DFT results

Ba3Pb6Te2Se7 (space group P-31m), (10-12) surface / r2SCAN+rVV10 / surface energy: 0.5 J/m2
LiAlS2 (space group I-42d) / DFT-r2SCAN / shear modulus: 25 GPa / Young's modulus: 63 GPa
Y17Zr2N21 (space group I4/mmm) / DFT-r2SCAN (remark: the magnetic order is undecided) / net moment: 0.0 μB/atom
triclinic Cu5O5N (space group No. 2) / r2SCAN+U+rVV10 / energy of formation: -0.6 eV/atom
hexagonal Sc2Ta3Hg2C4 (space group No. 194) / DFT-r2SCAN / calculated band gap: 0.0 eV
orthorhombic Y3AlC3 (space group No. 62) / DFT-HSE06 / calculated band gap: 0.5 eV
triclinic Ni27Os2O30 (space group No. 2), (010)-oriented surface, on: cation / r2SCAN+U (remark: with the H2O split) / adsorption energy of H2O on a metal or metalloid ion: -1.79 eV / adsorption energy of CO on a metal or metalloid ion less that of H2O: 0.17 eV
6H-barium germanate (space group No. 194), (11-22)-oriented surface / DFT-r2SCAN / ionization energy: 5.5 eV
rhombohedral Ti6Hg7N3 (space group No. 166) / DFT-r2SCAN / density: 10.73 g/cm³ / cohesive energy: 3.69 eV/atom / states at Fermi level: 0.532 per eV per atom
orthorhombic SrTaO2N (strontium tantalum oxynitride) (space group No. 63) / DFT-HSE06 / calculated band gap: 2.0 eV; vs observed: SrTaO2N (alloy, I4/mcm): band gap 2.11 eV
rhombohedral Nb6Si2O11 (space group No. 166) / DFT-r2SCAN / energy of formation: -2.5 eV/atom
In7P5Te3 (space group R3m), (10-17) surface / r2SCAN+rVV10 (remark: may be polar) / surface energy: 0.8 J/m2
trigonal Zr13Te18 (space group No. 162) / r2SCAN+D3 / calculated band gap: 0.0 eV
orthorhombic Ti9Si12Se2S (space group No. 59) / DFT-r2SCAN / shear modulus: 97 GPa / Young's modulus: 232 GPa
Sc4GeS3 (space group Pnnm), (011) surface / RPBE / adsorption energy of N by RPBE: 0.16 eV
hexagonal Ti14Ge3N12 (space group No. 187) / DFT-r2SCAN / energy of formation: -1.7 eV/atom